## CaNi₂Si₂ (I4/mmm)
DFT (r2SCAN) results
density of states within about 0.2 eV of the Fermi level: 0.544 states/eV per atom

## defect chalcopyrite HgGa₂Se₄
PET-OMAD-S (machine-learned potential) results
elastic constant C44: 28.04 GPa
Poisson's ratio (Hill average): 0.266
longitudinal speed of sound in a polycrystal: 3.144 km/s
transverse speed of sound in a polycrystal: 1.776 km/s
elastic Debye temperature: 200.3 K

## TaW3 (Pm-3m)
DFT (PBEsol) results
density of states within about 0.2 eV of the Fermi level: 1.373 states/eV per atom
mean Fermi velocity: 3.550 10⁵ m/s
Drude plasma energy (mean over directions): 7.092 eV
resistivity times mean free path, ρλ (mean over directions): 5.208 10⁻¹⁶ Ω m²

## Zn₃CdO₄ (Pm3̄m)
DFT (PBE) results
remark: doubtful
density of states within about 0.4 eV of the Fermi level: 0.033 states/eV per atom

## MgHg (Pm3̄m)
DFT (PBEsol) results
density of states within about 0.2 eV of the Fermi level: 0.344 states/eV per atom
mean Fermi velocity: 14.15 10⁵ m/s
shear modulus (Hill average): 14.37 GPa
Young's modulus (Hill average): 39.72 GPa
elastic constant C11: 64.32 GPa
elastic constant C12: 52.09 GPa

## MgZnO₂ (P4/mmm), (110)-plane biaxial strain: +2.4%, cell clamped out of plane
DFT (PBEsol) results
mean distance to the nearest neighbour: 2.123 Å
shortest distance from Mg to its first shell of neighbours: 2.123 Å
longest distance from Mg to its first shell of neighbours: 2.174 Å

## LiAlSi (F4̄3m)
rVV10 results
volume: 17.7 Å³ per atom
measured: volume 17.38 Å³/atom (diffraction)

## WTaGe₂Si₂ (P4mm)
MACE-MPA-0 (machine-learned potential) results
remark: without LO-TO splitting
highest zone-center phonon: 305 cm⁻¹